| formula | symmetry | experiment | theory | V/N [A^3/atom] |
|---|---|---|---|---|
| CaScMg4Cu4 | P-1 | - | HSE06 | 20 |
| AgAlSiTeSe3 | P1 | - | MACE-MPA-0 (machine-learned potential) | 27 |
| α-Sr2CrO4 | I4/mmm | Sr2CrO4 (Pna21): volume = 14.80 Å³/atom (diffraction) | PET-OMat-S (machine-learned potential) | 13 |
| Cu3AgGe2S6 | P1 | - | PBEsol | 19 |
| TiZr2TaSe8 | C2/m | - | rev-vdW-DF2 | 23 |
| Ta2Pd18In3Ga | I4/mmm | - | MACE-MPA-0 (machine-learned potential) | 16 |
| CaGeO3 perovskite | Pnma | volume = 10.32 Å³/atom (diffraction) | r2SCAN | 10 |
| Ba2Zn2SeS3 | Pm | - | HSE06 | 33 |